Computed values

SnScRbBr6 [P312, No. 149]
functional: DFT-PBEsol
remark: without LO-TO splitting
top optical phonon: 238 cm⁻¹

ordered Cs0.25K0.5Li0.25Cl [Cmmm, No. 65]
functional: MACE-MPA-0 (machine-learned potential)
energy of formation: -1.95 eV per atom

CsKCaBrI3 [Imm2]
functional: TPSS
volume: 47.9 Å³ per atom

Al6CuIr [P4/mmm, No. 123]
functional: M06-SX
density of states within about 0.2 eV of the Fermi level: 0.244 states/eV per atom

Hf2Zr3NbN6 [P-62m]
functional: DFT-PBEsol
resistivity at 300 K: 17.9 μΩ cm

Al2GaAs3 [P3m1, No. 156], ε_biax = +2% in the (10-10) plane, all other strains zero
functional: DFT-r2SCAN
mean distance to the nearest neighbour: 2.475 Å
shortest distance from As to its first shell of neighbours: 2.474 Å
longest distance from As to its first shell of neighbours: 2.502 Å

WSc5YO12 [P1, No. 1], biaxial ε_∥ = +1%, (001) plane
functional: DFT-PBEsol
lowest optical phonon at the zone centre (negative if imaginary): 117.0 cm⁻¹
mean electronic relative permittivity: 5.157
long-wavelength refractive index (mean over directions): 2.271

AlGa4In2Sb7 [Imm2, No. 44]
functional: DFT-PBEsol
lowest optical phonon at the zone centre (negative if imaginary): 30.20 cm⁻¹

GaInYSc [P4mm, No. 99]
functional: DFT-r2SCAN
resistivity at 300 K: 37.7 μΩ cm

Ba2HgO2Br2 [C2/m], -1.2% uniaxial strain along [001]
functional: DFT-HSE06
computed smallest direct gap: 5.096 eV

LiPtTi4 [P4/mmm, No. 123]
functional: BEEF-vdW
energy of formation: -0.23 eV per atom

15R-SiC [R3m]
functional: non-SCC DFTB (tight binding)
volume: 10.5 Å³ per atom
expt.: SiC (P3m1): volume 10.34 Å³/atom (diffraction)

Na2InGaSe4 [I-4], at 1 GPa
functional: WC
remark: doubtful: it relaxed to a cell whose proportions differ from the given one's by over 8%
volume: 26.8 Å³ per atom

Rb2H2Te [C2/c, No. 15], biaxial ε_∥ = +1.6%, (100) plane
functional: DD-RSH-CAM
computed smallest direct gap: 5.083 eV

AlAgZr2 [Pmm2, No. 25]
functional: DFT-HSE06
remark: doubtful: it includes the strain energy of another functional's geometry
energy of formation: -0.22 eV per atom

ordered Sr0.5Ca0.5Br [R-3m, No. 166]
functional: DFT-r2SCAN
volume: 40.4 Å³ per atom